DFT results

DFT (PBEsol) gives a Ba2InO3Cl(100) slab (P4/nmm) (film 4.2 angstroms in thickness) an ionization potential (IP) of 4.9 eV.
N12 gives a calcium nitride fluoride(001) slab (Fd-3m) (film 4.9 angstroms in thickness) an ionization potential (IP) of 2.5 eV.
DFT (PBEsol) gives a RbLiRhF6(11-20) slab (P312) (film 5.3 angstroms in thickness) an ionization potential (IP) of 7.1 eV.
optB86b-vdW predicts that a ZnInAsTe(11-20) slab (R3m) (film 10.7 angstroms in thickness) has an ionization potential (IP) of 5.1 eV.
DFT (LDA) gives an Ag2CdSiSSe3(010) slab (Cm) (film 12.2 angstroms in thickness) an ionization potential (IP) of 5.7 eV.
DFT (PBEsol) predicts that a slab model of the (11-20) surface of KZnP (~10 Å thick, indexed on the ordered crystal's axes) has an ionization potential (IP) of 3.7 eV.
TASK gives the (001) surface of SrYAgSe3 (P21/m) (8.9 Å film) an ionization potential (IP) of 5.2 eV.
r2SCAN+rVV10 predicts that a β-nickel pyrophosphate(110) slab (film 9.9 angstroms in thickness) (remark: not the ground state) has an ionization potential (IP) of 7.0 eV.
DFT (r2SCAN) gives the (100) surface of MgCu2GeSe4 (I-42m) (5.7 Å film) an ionization potential (IP) of 5.6 eV.
HLE16 predicts that a nanosheet of Ga6Te3SeS2 (Cm) (2 layers thick) (remark: doubtful) has an ionization potential (IP) of 6.4 eV.
DFT (PBEsol) predicts that a nanosheet of Bi2Sb2SeSTe4 has an ionization potential (IP) of 5.1 eV.
BEEF-vdW gives a nanosheet of Sn5S2Se8 (C2/m) (2 layers thick) an ionization potential (IP) of 6.3 eV.
DFT (r2SCAN) predicts that an InGa3AlSb5(010) slab (Cm) (film 6.6 angstroms in thickness) has an ionization potential (IP) of 4.9 eV.
DFT (PBEsol) gives a P substitutional on O (3-fold site) in a sheet of palladium selenite (1 out of 18) (remark: doubtful) an ionization potential (IP) of 4.9 eV.
DFT (PBEsol) gives an InGa3N2As2(11-20) slab (P3m1) (film 3.6 angstroms in thickness) an ionization potential (IP) of 5.4 eV.
DFT (r2SCAN) gives a Ba2MgAl2As4(010) slab (C2/m) (film 4.0 angstroms in thickness) an ionization potential (IP) of 3.7 eV.
hybrid DFT (HSE06) gives the (101) surface of SrZn2P2 (I4/mmm) (11.2 Å film) an ionization potential (IP) of 5.1 eV. In experiments on SrZn2P2 (P-3m1), the ionisation energy is 5 eV (powder, photoelectron yield spectroscopy).
PBEsol+D3 predicts that an InAlSb2(11-20) slab (R3m) (film 11.2 angstroms in thickness) has an ionization potential (IP) of 4.6 eV.
DFT (LDA) predicts that a nanosheet of SnTeS4 has an ionization potential (IP) of 6.2 eV.
DFT (r2SCAN) gives a Cs2PdI2Cl4(100) slab (I4/mmm) (film 8.0 angstroms in thickness) an ionization potential (IP) of 6.6 eV.
HLE17 predicts that the (010) surface of Rb2CaBr4 (C2/m) (10.8 Å film) has an ionization potential (IP) of 7.3 eV.
DFT (LDA) gives a nanosheet of HfSn2S6 (P-31m) (1-layer slab) an ionization potential (IP) of 6.9 eV.
DFT (PBEsol) gives the (11-20) surface of SrMg2H6 (P-31m) (10.2 Å film) (remark: doubtful: the cells may differ in a second way, such as a distortion that only some of them made, so their differences needn't come from the stated change) an ionization potential (IP) of 5.3 eV.
DFT (LDA) gives a Mg2CdN2(110) slab (I4/mmm) (film 6.6 angstroms in thickness) an ionization potential (IP) of 4.3 eV.
DFT (PBEsol) gives a Pb4SnSe2Te3(100) slab (I4mm) (film 6.7 angstroms in thickness) an ionization potential (IP) of 4.2 eV.
DFT (PBEsol) predicts that the (100) surface of Y2MnAsO8 (I-4m2) (3.5 Å film) has an ionization potential (IP) of 5.4 eV.
optB88-vdW predicts that a BaLaNO(100) slab (Pca21) (film 3.7 angstroms in thickness) has an ionization potential (IP) of 1.6 eV.
HSEsol predicts that a neutral S-on-W antisite in a sheet of WMoS4 (cell size N_atoms = 24) has an ionization potential (IP) of 5.9 eV.
DFT (PBEsol) gives the (100) surface of ScBiO3 (Pnma) (5.8 Å film) an ionization potential (IP) of 5.4 eV.
HISS predicts that a Ga4BP5(11-20) slab (R3m) (film 3.7 angstroms in thickness) has an ionization potential (IP) of 6.3 eV.
hybrid DFT (HSE06) predicts that an In4AlAs3Sb2(010) slab (Cm) (film 6.5 angstroms in thickness) has an ionization potential (IP) of 5.3 eV.
HISS gives the (001) surface of Sr2SiO4 (Fddd) (9.7 Å film) an ionization potential (IP) of 7.4 eV.